Computed values

Crystal & Symmetry & System & Functional & Result & lab value \\
\hline
Mg$_2$PN$_3$ & Cmc2$_1$, #36 & ε$_{biax}$ = -2% in the (100) plane & DD-r²SCANH & calculated electronic band gap 6.31 eV & unstrained Mg2PN3 (Cmc21): band gap = 5.0 eV (powder, diffuse reflectance) \\
In3NAs2 & P3m1 & -2% biaxial strain in the (10-10) plane & MS0 & volume per atom 23.5 Å3/atom & - \\